{"compound": "YAlS3", "space_group": "Pnma", "system": "(121) surface", "method": "r²SCAN", "ionization energy [eV]": 6.2}
{"compound": "WSi₂N₄", "space_group": "R3m", "method": "r2SCAN+rVV10", "bulk modulus [GPa]": 136}
{"compound": "Li₂SrAl₂O₂N₂", "space_group": "P4₂/m", "method": "an estimate of Ce³⁺'s light (PBEsol ΔSCF and a learned potential's force constants, scaled to measurement)", "estimated energy of Ce³⁺'s 5d-4f emission [eV]": 2.45}
{"compound": "ZrPt", "space_group": "P6₃/mmc", "method": "r²SCAN", "density [g/cm³]": 11.53, "cohesive energy [eV/atom]": 6.67, "states at Fermi level [per eV per atom]": 0.709}